{"formula": "Li2ReBr4Cl2", "sg": "P-1", "xc": "hybrid DFT (HSE06)", "remark": "not the ground state", "highest spin magnetic moment among all atomic sites [μ_B]": 2.159}
{"formula": "radium gallium bromide RaGa2Br6", "sg": "R3", "xc": "HSEsol", "calculated band-gap energy [eV]": 4.13}
{"formula": "VRu2Hg", "sg": "Fm-3m", "case": "at 10 GPa", "xc": "MS2", "calculated band-gap energy [eV]": 0.00}
{"formula": "Nb3Ni", "sg": "Pm-3n", "xc": "DFT (r2SCAN)", "remark": "without LO-TO splitting", "ω_max(Γ) [cm⁻¹]": 291}
{"formula": "intermetallic Mg2Zr2Ga", "sg": "I4/mmm", "xc": "DFT (PBEsol)", "lowest zone-center optical phonon frequency (negative if imaginary) [cm⁻¹]": 99.97}
{"formula": "intermetallic ZrAu2Ga", "sg": "I4/mmm", "xc": "OFR2", "D(E) averaged from about 0.2 eV below to about 0.2 eV above EF [states/eV per atom]": 0.436, "average Fermi velocity [10⁵ m/s]": 6.061}
{"formula": "LuCuNO", "sg": "P4/mmm", "xc": "DFT (PBEsol)", "bulk elastic modulus [GPa]": 179}
{"formula": "indium aluminum phosphide In2Al5P7", "sg": "R3m", "xc": "DFT (PBEsol)", "heat of formation [eV atom⁻¹]": -0.45}
{"formula": "intermetallic LaCoAl5", "sg": "P4/mmm", "xc": "optB88-vdW", "D(E) averaged from about 0.2 eV below to about 0.2 eV above EF [states/eV per atom]": 0.274}
{"formula": "intermetallic RuPtCoNi5", "sg": "P4/mmm", "xc": "SevenNet-0 (machine-learned potential)", "remark": "without LO-TO splitting", "ω_max(Γ) [cm⁻¹]": 257}
{"formula": "lithium barium silver phosphide LiBa2AgP2", "sg": "P-6m2", "xc": "PBE0-1/3", "volume per atom [Å3/atom]": 25.6}
{"formula": "rock-salt HfN", "case": "+3.6% shear strain between [001] and [110]", "xc": "hybrid DFT (HSE06)", "calculated band-gap energy [eV]": 0.00, "measured": "unstrained HfN (Fm-3m): band gap 0 eV (a metal, no gap)"}